First-principles data

r2SCAN meta-GGA gives LaOsO3 (Pnma, No. 62) an atomic volume of 12.6 Å^3/atom.
r2SCAN meta-GGA predicts that Sc4Zr9S24(001) surface (C2/m, No. 12) (remark: may be polar) has a surface formation energy of 0.27 J/m².
r2SCAN meta-GGA predicts that Ti4AuGa2Al9 (I4/mmm) has an atomic volume of 15.4 Å^3/atom.
r2SCAN meta-GGA predicts that In2Nb3Mo3O12 (Pmm2) has a calculated Eg of 0.00 eV.
r2SCAN+rVV10 predicts that beta-NaFeO2-type cadmium germanium nitride has a K0 of 167 GPa.
r2SCAN+rVV10 gives Ta2WMo2O14 (R-3m, No. 166) an E_form of -2.50 eV atom⁻¹.
Experimentally, ZrSiTe (P4/nmm) has a bulk modulus of 40.9 GPa (single crystal, high-pressure single-crystal X-ray diffraction). r2SCAN+rVV10 gives zirconium silicon telluride (P4/nmm, No. 129) a K0 of 53 GPa.
r2SCAN meta-GGA predicts that Ti3CO (C2/c, No. 15) has a K0 of 187 GPa.